HSE gives Ag3TiF7 (space group Cm) (on the lattice of Ag3HfF7) (remark: without LO-TO splitting) a top zone-centre optical mode of 543 cm⁻¹.
GGA-PBEsol gives CsRbOsO2F4 (space group Cm) (-1.5% biaxial strain in the (001) plane) (remark: without LO-TO splitting) a top zone-centre optical mode of 932 cm⁻¹.
LDA predicts that CdSn3S4 (space group P4/mmm) (on the lattice of CdSn3Se4) (remark: without LO-TO splitting) has a top zone-centre optical mode of 211 cm⁻¹.
r²SCAN predicts that ordered Ga0.5Al0.5N (space group R-3m) (at 3 GPa) (remark: without LO-TO splitting) has a top zone-centre optical mode of 795 cm⁻¹.
r²SCAN predicts that B2NP (space group I-42d) (+1% uniaxial strain along [100]) (remark: without LO-TO splitting) has a top zone-centre optical mode of 926 cm⁻¹.
PET-OMAD-S+D3(BJ) (machine-learned potential) predicts that In3Al3Sb2As4 (space group P3m1) (at 4 GPa) (remark: without LO-TO splitting) has a top zone-centre optical mode of 392 cm⁻¹.
GGA-PBEsol gives TiAg2In (space group F-43m) (remark: without LO-TO splitting) a top zone-centre optical mode of 207 cm⁻¹.
r²SCAN predicts that MgBe2SeS2 (space group Cc) (+1.2% uniaxial strain along [001]) (remark: without LO-TO splitting) has a top zone-centre optical mode of 550 cm⁻¹.
MACE-MPA-0 (machine-learned potential) gives LuSbSe (space group I4/mmm) (remark: without LO-TO splitting) a top zone-centre optical mode of 157 cm⁻¹.
PET-MAD-S 1.6+D3(BJ) (machine-learned potential) gives Mg2AgSb (space group Fm-3m) (remark: without LO-TO splitting) a top zone-centre optical mode of 207 cm⁻¹.
rVV10 predicts that Nb3SeO8 (space group C2/m) (remark: without LO-TO splitting) has a top zone-centre optical mode of 637 cm⁻¹.
GGA-PBEsol gives Pt2CdGa (space group P4/mmm) (remark: without LO-TO splitting) a top zone-centre optical mode of 216 cm⁻¹.
r²SCAN gives La3YS8 (space group P1) (remark: without LO-TO splitting) a top zone-centre optical mode of 500 cm⁻¹.
PET-MAD-S 1.6 (machine-learned potential) gives CsScSeTe (space group R3m) (remark: without LO-TO splitting) a top zone-centre optical mode of 260 cm⁻¹.
rVV10 gives MoSeTe (space group P-3m1) (remark: without LO-TO splitting) a top zone-centre optical mode of 271 cm⁻¹.
GGA-PBEsol gives LuGaAl2S6 (space group R3m) (remark: without LO-TO splitting) a top zone-centre optical mode of 526 cm⁻¹.
GGA-PBEsol gives BaAg2TiF8 (space group P2/m) (+0.75% biaxial strain in the (100) plane) (remark: without LO-TO splitting) a top zone-centre optical mode of 576 cm⁻¹.
GGA-PBEsol gives Au5Pd (space group P4/mmm) (remark: without LO-TO splitting) a top zone-centre optical mode of 185 cm⁻¹.
PET-OMAD-S (machine-learned potential) gives Mg3YZn4 (space group P4/mmm) (remark: without LO-TO splitting) a top zone-centre optical mode of 252 cm⁻¹.
GGA-PBEsol gives BaSO4 (space group I41/amd) (remark: without LO-TO splitting) a top zone-centre optical mode of 1069 cm⁻¹. As measured, BaSO4 (Pnma) has a highest zone-centre phonon of 1166 cm⁻¹ (295 K, Raman spectroscopy).
GGA-PBEsol predicts that CoNiAg4 (space group P4/mmm) (remark: without LO-TO splitting) has a top zone-centre optical mode of 226 cm⁻¹.
Tersoff (force field) gives zinc-blende Si0.5Ge0.5 (+0.75% uniaxial strain along [110]) (remark: without LO-TO splitting) a top zone-centre optical mode of 446 cm⁻¹. Experimentally, Si0.5Ge0.5 (diamond-type random alloy, Fd-3m) has a highest zone-centre phonon of 490 cm⁻¹ (film, 300 K, Raman scattering).
GGA-PBEsol gives ZnGdPtGe2 (space group I-4m2) (remark: without LO-TO splitting) a top zone-centre optical mode of 278 cm⁻¹.
PET-OMAD-S (machine-learned potential) predicts that HfTiN2S (space group I4mm) (+1% biaxial strain in the (001) plane, other dimensions held) (remark: without LO-TO splitting) has a top zone-centre optical mode of 641 cm⁻¹.